| Formula | Symmetry | Case | experimental value | Theory | Remark | Result |
|---|---|---|---|---|---|---|
| CdZn5O6 | Pmm2 | - | - | PET-OMAD-S (machine-learned potential) | - | volume 12 Å³ per atom |
| Nb1 O4 Ti1 | I-4m2, No. 119 | +0.8% (001) biaxial strain | - | GGA-PBE | - | calculated band gap 0.0 eV |
| C1 Ge3 | P-4m2, No. 115 | - | - | LDA | - | volume 17 Å³ per atom |
| Al1 As1 In2 Sb2 | Imm2, No. 44 | +2.4% (100) biaxial strain | - | LDA | - | energy relative to the unstrained cell 9.761 meV/atom; mean in-plane stress, positive in tension 2.359 GPa |
| Hf2 O8 Ti1 Zr1 | I-42m, No. 121 | -0.8% uniaxial strain parallel to [100] | - | GGA-PBEsol | - | calculated smallest direct gap 3.439 eV |
| ordered Al0.75Ga0.25Sb | P-43m, No. 215 | +1% (001) biaxial strain | - | GGA-PBEsol | - | density 4.510 g/cm³; mean distance to the nearest neighbour 2.668 Å; shortest distance from Ga to its first shell of neighbours 2.665 Å; longest distance from Ga to its first shell of neighbours 2.665 Å; strain normal to the (001) plane -0.982 % |
| W2MoO9 | P4/mmm | - | - | GGA-PBEsol | - | density of states within about 0.4 eV of the Fermi level 0.110 states/eV per atom |
| ordered W0.5Mo0.5O2 | P-3m1, No. 164 | - | - | LDA | - | mean electron effective mass 0.65 electron masses |
| Ba1 Se3 V1 | P63/mmc, No. 194 | antiferromagnetic order between adjacent (0001) planes | - | GGA-PBEsol | - | density 5.970 g/cm³; mean distance to the nearest neighbour 2.683 Å |
| R-phase BFO | - | +2.25% (0001) biaxial strain | - | SevenNet-l3i5 (machine-learned potential) | - | energy relative to the unstrained cell 10.70 meV/atom; mean in-plane stress, positive in tension 5.796 GPa |
| Cd6 S1 Se1 Te4 | P3, No. 143 | +2.4% uniaxial strain parallel to [1-100] | - | r²SCAN | - | mean electron effective mass 0.10 electron masses |
| ZrTiN2 | R-3m | -3.6% biaxial strain in the (0001) plane | - | SevenNet-0 (machine-learned potential) | - | volume 11 Å³ per atom |
| lithium orthothiophosphate (Li3PS4) | I-42m, No. 121 | +0.75% (110) biaxial strain | - | GLLB-SC | - | mean electron effective mass 1.31 electron masses |
| Al1 O3 Ti1 | R3c, No. 161 | - | - | r²SCAN | doubtful | lattice constant c 13.32 Å |
| I6 Zn1 Zr1 | R3, No. 146 | - | - | PET-OMat-S+D3(BJ) (machine-learned potential) | - | elastic constant C44 6.68 GPa |
| C4 Hf3 Nb3 | P3m1, No. 156 | P = 16 GPa | - | LDA | - | density of states within about 0.2 eV of the Fermi level 0.533 states/eV per atom |
| Hf1 O6 Pb2 Sn1 | P4/m, No. 83 | -0.75% (001) biaxial strain | - | GGA-PBEsol | - | lattice constant a 5.674 Å; lattice constant c 4.184 Å; density 9.957 g/cm³; mean distance to the nearest neighbour 2.168 Å; shortest distance from O to its first shell of neighbours 2.035 Å; longest distance from O to its first shell of neighbours 2.092 Å |
| Bi1 Ga1 Ge2 Te5 | P3m1, No. 156 | +3% uniaxial strain parallel to [1-100] | - | r²SCAN+rVV10 | doubtful: the cells may differ in a second way, such as a distortion that only some of them made, so their differences needn't come from the stated change | density of states within about 0.2 eV of the Fermi level 0.293 states/eV per atom; energy relative to the unstrained cell -0.807 meV/atom |
| wurtzite indium(III) antimonide | - | - | InSb (F-43m): volume 33.85 Å³/atom (diffraction) | GGA-PBE | - | volume 37 Å³ per atom |
| ruthenium monosilicide (RuSi) | P63/mmc, No. 194 | P = 4.5 GPa | - | GGA-PBEsol | - | density of states within about 0.2 eV of the Fermi level 0.507 states/eV per atom |
| Ag3 Cu2 In2 Ni1 | Amm2, No. 38 | - | - | PET-OMat-S (machine-learned potential) | without LO-TO splitting | highest zone-center phonon frequency 189 cm⁻¹ |
| Al1 Au1 Ca1 Li1 | F-43m, No. 216 | - | - | GGA-PBEsol | - | formation energy -0.4 eV per atom |
| ordered HgS0.5Se0.5 | P-4m2, No. 115 | - | - | r²SCAN | - | lowest optical phonon at the zone centre (negative if imaginary) 14.20 cm⁻¹ |
| Cu2InScO4 | P-31m | - | - | MACE-MPA-0+D3(BJ) (machine-learned potential) | - | volume 13 Å³ per atom |